{"formula": "LaCuAlSi2", "sg": "No. 119", "xc": "GGA-PBEsol", "remark": "without LO-TO splitting", "ω_max(Γ) [cm^-1]": 378}
{"formula": "NbCr2C2", "sg": "No. 166", "xc": "HSE06", "remark": "without LO-TO splitting", "ω_max(Γ) [cm^-1]": 624}
{"formula": "AgAt", "sg": "No. 216", "xc": "PET-MAD-S 1.6 (machine-learned potential)", "remark": "without LO-TO splitting", "ω_max(Γ) [cm^-1]": 88}
{"formula": "CaZnAl2", "sg": "No. 166", "xc": "HSE06", "remark": "without LO-TO splitting", "ω_max(Γ) [cm^-1]": 275}
{"formula": "La5Ag", "sg": "No. 123", "xc": "HSE06", "remark": "without LO-TO splitting", "ω_max(Γ) [cm^-1]": 91}
{"formula": "Y2NiSi", "sg": "No. 38", "case": "lattice fixed to that of Y2IrSi", "xc": "MACE-MPA-0 (machine-learned potential)", "remark": "without LO-TO splitting", "ω_max(Γ) [cm^-1]": 257}
{"formula": "HP1-SiS2", "case": "under an applied pressure of 8 GPa", "experiment": "SiS2 (bulk chain structure of edge-sharing tetrahedra, Ibam) at ambient pressure: highest zone-centre phonon = 630 cm⁻¹ (Raman)", "xc": "rVV10", "remark": "without LO-TO splitting", "ω_max(Γ) [cm^-1]": 592}
{"formula": "Al", "sg": "P6/mmm", "xc": "MACE-MPA-0 (machine-learned potential)", "remark": "without LO-TO splitting", "ω_max(Γ) [cm^-1]": 308}